{"formula": "Na₂Mn₂AsSb", "sg": "P4mm, #99", "case": "(001) in-plane biaxial strain of -2.25%, no out-of-plane cell relaxation", "xc": "GGA-PBEsol", "largest on-site spin moment [μB]": 3.335, "strain energy per atom [meV per atom]": 6.788, "half-trace of the in-plane stress tensor (compression negative) [GPa]": -2.320}
{"formula": "antimony pentafluoride", "sg": "P6₃/mmc, #194", "xc": "HSE06@PBE", "calculated Eg (direct) [eV]": 6.598}
{"formula": "PdVGeSi", "sg": "Pm, #6", "xc": "PET-OMat-S (machine-learned potential)", "bulk modulus K [GPa]": 137}
{"formula": "L10 NiFe", "case": "uniaxial strain ∥ [001]: +3%", "xc": "revPBE", "magnetization M [μB/atom]": 1.7, "experiment": "unstrained Fe0.5Ni0.5 (alloy, Fm-3m): saturation moment per atom 1.69 μB (experimental value quoted from Swartzendruber et al.)"}
{"formula": "Ni₂PAs", "sg": "Amm2, #38", "case": "Amm2-type order, 39% pairs of dissimilar atoms", "xc": "r2SCAN meta-GGA", "near-Fermi-level density of states (DOS, window half-width ≈ 0.4 eV) [states/eV per atom]": 0.471}
{"formula": "FeNiSn₂", "sg": "P6/mmm, #191", "xc": "PET-OMat-S (machine-learned potential)", "bulk modulus K [GPa]": 97}
{"formula": "TiGeSi", "sg": "C2/c, #15", "case": "uniaxial strain ∥ [100]: +0.5%", "xc": "PET-OMAD-S (machine-learned potential)", "cell volume per atom [Å³/atom]": 15}
{"formula": "CaF2-type cobalt disilicide", "case": "(110) in-plane biaxial strain of -2.25%, no out-of-plane cell relaxation", "xc": "PET-MAD-S 1.6 (machine-learned potential)", "remark": "without LO-TO splitting", "highest-frequency Γ mode without LO–TO splitting [cm-1]": 359}
{"formula": "Sb4STe5", "sg": "Pm", "xc": "PET-OMAD-S+D3(BJ) (machine-learned potential)", "remark": "without LO-TO splitting", "highest-frequency Γ mode without LO–TO splitting [cm-1]": 209}
{"formula": "AgIn", "sg": "P6̄m2, #187", "case": "(0001) in-plane biaxial strain of +4.5%, no out-of-plane cell relaxation", "xc": "GGA-PBEsol", "mean distance to the closest neighbouring atom [Å]": 2.983, "minimum first-shell coordination distance d_min of In [Å]": 2.983, "longest center-to-vertex distance in the In coordination polyhedron [Å]": 3.307}
{"formula": "NaAlTe₂", "sg": "I4/mcm, #140", "xc": "GGA-PBE", "calculated Eg (direct) [eV]": 1.252}
{"formula": "Te₂Ta₂Se₉", "sg": "Fdd2, #43", "xc": "GGA-PBEsol", "E_f [eV/atom]": -0.2}
{"formula": "Ca₃PSb", "sg": "Pmm2, #25", "case": "biaxial ε∥ = -0.75%, (010) plane", "xc": "r2SCAN+D3(BJ)", "cell volume per atom [Å³/atom]": 34}
{"formula": "BaSr₂Sn₃O₉", "sg": "P4/mmm, #123", "case": "(001) in-plane biaxial strain of +1.6%, no out-of-plane cell relaxation", "xc": "GGA-PBEsol", "mean distance to the closest neighbouring atom [Å]": 2.224, "minimum first-shell coordination distance d_min of Sr [Å]": 2.885, "longest center-to-vertex distance in the Sr coordination polyhedron [Å]": 2.934}
{"formula": "cubic perovskite PbSnO3", "sg": "Pm-3m", "case": "on the lattice of CaSnO3", "xc": "GGA-PBE", "calculated Eg (direct) [eV]": 2.649, "experiment": "unstrained PbSnO3 (Fd-3m): band gap 2.8 eV (powder, UV-vis diffuse reflectance)"}
{"formula": "InGaScAlO₆", "sg": "Cm, #8", "case": "(001) in-plane biaxial strain of +1.5%, no out-of-plane cell relaxation", "xc": "GGA-PBE", "average electron effective mass [m0]": 0.33}